Simulation summary

Measurements on Bi2Se3 (tetradymite-type layered, R-3m) find an optical gap of 0.63 eV (few layers, film, 3 layers, optical absorption). PBE0@PBE predicts that a 2D sheet of paraguanajuatite (Bi2Se3) (2L) has a theoretical smallest direct gap of 1.382 eV.

MACE-MPA-0 (machine-learned potential) gives V_O^{×} (next to 1 Hf and 1 Zr) in Ba2ZrHfO6 (P4/mmm) (pure-element reservoirs, 30-atom supercell) a formation energy of 6.3 eV.

GGA-PBE predicts that the rock-salt MnO(001) surface (Fm-3m) (8.9 Å slab) (remark: not the ground state) has a work function of 3.2 eV.

DFT-LDA gives As_P in Pd5InP (P4/mmm) (25% As doping) a density of states within about 0.4 eV of the Fermi level of 0.223 states/eV per atom.

revPBE+D3(BJ) gives the SnCuO2(100) surface (P4/nmm) (3.8 Å slab) (remark: doubtful: it includes the strain energy of another functional's geometry) a surface energy of 0.6 J/m².

MACE-MPA-0 (machine-learned potential) gives In_P^{×} (next to 4 In) in In2GaP3 (P3m1) (24-atom supercell under +0.5% (0001) biaxial strain ({111} of the parent cubic lattice), pure-element chemical potentials) a formation energy of 2.0 eV.

PBE+D3(BJ) predicts that a 2D sheet of 6H-CdI2 (P-3m1) (4L) has an electron affinity of 4.0 eV.

r²SCAN predicts that a neutral V vacancy in TaNbVN3 (Amm2) (30-atom cell, from the pure elements) (remark: doubtful: it includes the strain energy of another functional's geometry) has a formation energy of 4.3 eV.

RPBE predicts that Cs3RbO4 (C2) has a volume of 29 Å³ per atom.

GGA-PBEsol predicts that the MnCu(10-10) surface (R-3m) (4.9 Å slab) (remark: doubtful) has a surface energy of 2.6 J/m².

DFT-LDA gives a neutral Mg-on-Sn antisite in Mg2SnSiO6 (R3) (40-atom cell) a net spin moment of the cell of 2 μB and a largest spin moment on one atom of 0.229 μB.

GGA-PBE gives Mo_W^{×} in WMo (P4/mmm) (biaxially strained by +0.75% in the (001) plane, cell of 32 atoms) a density of states within about 0.4 eV of the Fermi level of 0.556 states/eV per atom.

PBE+D3(BJ) predicts that ZrSe2 (P-3m1) (remark: doubtful) has a shear modulus (Hill average) of 25.79 GPa, a Young's modulus (Hill average) of 60.15 GPa, an elastic constant C11 of 108.9 GPa, an elastic constant C12 of 21.29 GPa, an elastic constant C13 of 2.84 GPa and an elastic constant C33 of 38.67 GPa.

GGA-PBEsol predicts that B2 ScRh (Pm-3m) has a theoretical gap between filled and empty levels of 0.000 eV.

GGA-PBEsol gives Cd_Al (next to 2 As and 2 Sb) in Ga3Al3As2Sb4 (P1) (1 in every 6 substituted) a substitution energy of 0.6 eV.

DFT-LDA gives Te substituting for I (site 1 of 2) in Sb2SSeI2 (P21/m) (25% Te) a theoretical widest gap near the Fermi level of 0.938 eV and a theoretical gap between filled and empty levels of 0.000 eV.

r²SCAN predicts that the NaSn2As2(11-20) surface (R-3m) (6.1 Å slab) has a density of states within about 0.2 eV of the Fermi level of 0.826 states/eV per atom.

DFT-LDA predicts that the D03 Fe3Al(110) surface (4.0 Å slab) has a net magnetic moment of 1.6 μB per atom.

GGA-PBEsol gives the (110) surface of rock-salt ScN (Fm-3m) (7.9 Å film) a work function of 3.2 eV.

WC gives the (001) surface of TiTa2Si6 (C222) (13.2 Å film) a density of states within about 0.2 eV of the Fermi level of 0.598 states/eV per atom.

Measurements on GeS (Pnma) find a hole mass of 1.59 m_e (orthorhombic layered, along b, 77 K, ARPES). GGA-PBE predicts that orthorhombic GeS (Pnma) (remark: doubtful) has a hole mass (harmonic mean over directions) of 0.499 m_e.

GGA-PBEsol gives Mg4CdS5 (I-4m2) a static dielectric constant of 7.

GGA-PBEsol gives the (110) surface of SiGeO4 (C2221) (15.0 Å film) an ionization potential of 8.3 eV.

DFT-LDA gives V_Sc^{×} (site 2 of 3) in ScInN2 (P3m1) (pure-element reservoirs, 36-atom supercell) (remark: doubtful: it includes the strain energy of another functional's geometry) a formation energy of 9.4 eV.

r²SCAN+rVV10 predicts that a sheet of TiFeCl6 (R3) (1 layer) (remark: doubtful: the cells may be in different spin or electronic states, so their differences needn't come from the stated change) has a largest spin moment on one atom of 3.757 μB.

r²SCAN predicts that V_W^{×} (next to 4 C and 2 N) in CrW3C2N2 (Fmm2) (24-atom supercell, -2.4% in-plane biaxial strain, (001)-oriented in the ordered crystal's frame, pure-element reservoirs) (remark: doubtful: it includes the strain energy of another functional's geometry) has a formation energy of 3.0 eV.

PET-MAD-S 1.6 (machine-learned potential) predicts that Ga3P2Sb (P3m1) has a formation energy of -0.4 eV per atom.

GGA-PBE predicts that the Co2NiSi6(100) surface (Immm) (7.5 Å slab) has a theoretical band gap of 0.0 eV.

r²SCAN+D4 gives the SrSi2(001) surface (P4_332) (6.5 Å slab) a work function of 3.4 eV.

GGA-PBE gives the CoNiGe2(010) surface (Pmc2_1) (17.8 Å slab) a work function of 4.4 eV.

In the lab, ZrN (Fm-3m) shows a volume of 11.99 Å³/atom (diffraction). GGA-PBE predicts that rock-salt ZrN (Fm-3m) has a volume of 12 Å³ per atom.

GGA-PBEsol predicts that B_i^{×} in MnP-type PtSi (supercell of 32 atoms) has a largest shift of a host atom of 0.329 Å.